orthorhombic Ag₂CuSn in Pmm2 by DFT-PBEsol => lattice constant a 4.616 Å, lattice constant b 5.856 Å, lattice constant c 4.977 Å, density 9.826 g/cm³, mean distance to the nearest neighbour 2.819 Å, shortest distance from Cu to its first shell of neighbours 2.821 Å
tin disulfide (SnS₂), nanosheet by rev-vdW-DF2 (remark: without LO-TO splitting) => highest zone-center phonon 340 cm-1
hexagonal boron phosphide (BP) in P-6m2, starting from the P-6m2 structure by AM05 => calculated smallest direct gap 0.709 eV [experimental value: BP (F-43m): smallest direct gap = 4.25 eV (film, photo- and electroreflectance)]
TiSi3C4 in P-4m2 by GFN1-xTB (tight binding) (remark: without LO-TO splitting) => highest zone-center phonon 767 cm-1
monoclinic Sc₃B₅As₈ in Pm by DFT (r2SCAN) => volume 17.7 Å³/atom
Sb₂OTe₂, nanosheet, -1.5% equibiaxial in-plane strain by PBE+D3(BJ) => ionization potential 4.56 eV
monoclinic Hf₂Ti₂VSi₃ in Pm, under biaxial strain of +1.5% in the (010) plane by PET-OMat-S (machine-learned potential) => volume 16.8 Å³/atom
CuSnO₂, nanosheet, uniaxial ΔL/L_0 = -0.8% along the in-plane direction orthogonal to a shortest lattice vector by PET-OMAD-S (machine-learned potential) => energy relative to the unstrained cell 0.357 meV/atom, uniaxial stress, positive in tension -0.412 N/m
cubic ordered Hg₀.₇₅Zn₀.₂₅ in Fm-3m by DFT-PBEsol => calculated band gap 0.00 eV
HfTiPt2S8 in C2/m by DFT (r2SCAN) => density 5.879 g/cm³, mean distance to the nearest neighbour 2.425 Å, lattice constant a 11.90 Å, lattice constant b 7.200 Å, lattice constant c 7.086 Å, β of the conventional cell 125.7 °
rhombohedral Ti₄C₃ in R-3m, lattice parameters set to Al₄C₃ values by DFT-PBE => mean distance to the nearest neighbour 2.011 Å, mean distance from the Ti site to its first shell of neighbours 2.012 Å
Sc2O2Te in I4/mmm, -2% uniaxial strain along [001] by DFT-PBE => lattice constant a 3.739 Å, lattice constant c 11.60 Å, density 5.112 g/cm³, mean distance to the nearest neighbour 2.337 Å, shortest distance from Sc to its first shell of neighbours 2.102 Å, longest distance from Sc to its first shell of neighbours 2.102 Å